Calculated properties

compound	symmetry	system	method	remark	result	expt.
tetragonal RuOs<sub>3</sub>Ta<sub>12</sub>	I4/mmm	-	MACE-MPA-0 (machine-learned potential)	-	formation energy -0.28 eV per atom	-
triclinic C<sub>8</sub>H<sub>6</sub>F<sub>3</sub>NO	P-1	at 3 GPa	GW (G0W0 from HSE06)	-	calculated smallest direct gap 5.849 eV	-
triclinic C<sub>16</sub>H<sub>20</sub>Te<sub>2</sub>	P-1	-	DD-PBE0	-	calculated smallest direct gap 3.877 eV	-
Lu4Ge3	I-43d	at 1.5 GPa	HSE06	doubtful: the average over energy may be far from the value at the Fermi level itself, and can even change the other way	DOS near E<sub>F</sub> (about ±0.4 eV) 0.301 states/eV per atom	-
cubic Ag (metallic silver)	Pm-3n	-	HSE06	-	calculated energy band gap 0.00 eV	Ag (Fm-3m): band gap = 0 eV (a metal, no gap)
NbRu2Li	Fm-3m	-	PBEsol	-	density ρ 9.117 g cm⁻³; average nearest-neighbor distance 2.614 Å; unit-cell edge length a 6.037 Å; ⟨d⟩ from the Li site to its 8 NNs 2.614 Å	-
triclinic SnLi<sub>7</sub>	P-1	-	PBEsol	-	DOS near E<sub>F</sub> (about ±0.2 eV) 0.311 states/eV per atom; G<sub>VRH</sub> 9.88 GPa; Hill Young's modulus E<sub>H</sub> 25.51 GPa; polycrystalline Poisson's ratio ν (Hill average) 0.292; longitudinal wave velocity of the polycrystalline aggregate 4.218 km/s; polycrystalline shear wave velocity 2.287 km/s	-
tetragonal TaTl<sub>2</sub>SCl<sub>5</sub>	I4mm	-	HSE06	-	average electron effective mass 1.50 m_0	-